First-principles data

DFT (PBE) run on Si finished: Voigt–Reuss–Hill shear modulus = 64.29 GPa, Young's modulus (Voigt–Reuss–Hill average) = 154.8 GPa, C11 = 153.3 GPa, C12 = 54.15 GPa, C44 = 76.47 GPa [experimental value: shear modulus 65 GPa (single crystal, approximate), Young's modulus 169 GPa (single crystal, bulk crystal), C11 166 GPa (diamond, ultrasonic wave propagation), C12 63.9 GPa (diamond, single crystal, pure), C44 79.6 GPa (diamond, single crystal, pure)]
PBE+U run on Cs6Mn2O7 (P21/c, no. 14) finished: magnetic moment = 0.00 μ_B/atom
DFT-LDA run on MnFe2Ni3 (P2/m, no. 10) finished: magnetic moment = 1.61 μ_B/atom
HSE06@PBE run on Sr3MgPtO6 (R-3c, no. 167), uniaxial strain ε = -1.6% along [1-100] finished: calculated minimum direct energy gap = 4.592 eV
SevenNet-0 (machine-learned potential) run on ordered Hf0.25Zr0.75O2 (P-4m2, no. 115), (001) plane strained biaxially by -0.75% finished: volume per atom = 11.5 Å3/atom
HSEsol run on Sc2GaAlO6 (R3, no. 146), (0001) plane strained biaxially by -1.5% finished: calculated band gap = 6.32 eV
optB86b-vdW run on In (I4/mmm, no. 139) finished: electronic density of states near the Fermi level (within about 0.2 eV) = 0.444 states/eV per atom, mean carrier speed at the Fermi energy = 14.68 10⁵ m/s
DFT (PBEsol) run on fluorite CdF2, (001) in-plane biaxial strain of -3.6%, no out-of-plane cell relaxation (remark: without LO-TO splitting) finished: ω_max(Γ) = 357 1/cm [experimental value: unstrained CdF2 (Fm-3m): highest zone-centre phonon 315 cm⁻¹ (300 K, Raman scattering)]
r2SCAN meta-GGA run on CaCoSi2O6 (C2/c) finished: maximum spin magnetic moment on a single atom = 2.707 Bohr magnetons [experimental value: ordered moment 3.3 μB (for Co, neutron powder diffraction)]
DFT (PBEsol) run on La2Ge (P63/mmc, no. 194), at the lattice parameters of Ca2Ge finished: electronic density of states near the Fermi level (within about 0.2 eV) = 1.169 states/eV per atom
DFT (PBE) run on P2OTe2 (P4/nmm, no. 129) finished: calculated density = 5.254 g/cm^3, mean nearest-neighbour distance = 2.401 Å, unit cell dimension a = 3.758 Å, unit-cell parameter c = 14.91 Å, mean first-shell distance at the P site = 2.440 Å
DFT (PBE) run on Y11Ni4In9 (Cmmm) finished: maximum spin magnetic moment on a single atom = 0.000 Bohr magnetons
RPBE run on Cu2InAlO4 (C2/m, no. 12) finished: volume per atom = 12.6 Å3/atom
DFT-LDA run on AlB2As3 (P-6m2, no. 187) finished: electronic density of states near the Fermi level (within about 0.4 eV) = 0.257 states/eV per atom
DFT (PBEsol) run on PtAl7 (Pmmm, no. 47) finished: calculated density = 5.140 g/cm^3, mean nearest-neighbour distance = 2.730 Å, unit cell dimension a = 2.862 Å, length of lattice vector b = 3.905 Å, unit-cell parameter c = 11.10 Å, average distance from the Pt site to its 12 nearest neighbors = 2.772 Å
DFT (PBEsol) run on 51R-SiC (R3m), +1.5% uniaxial strain along [0001] finished: energy difference ΔE with respect to the unstrained lattice = 3.799 meV atom⁻¹, tension-positive uniaxial stress = 7.795 GPa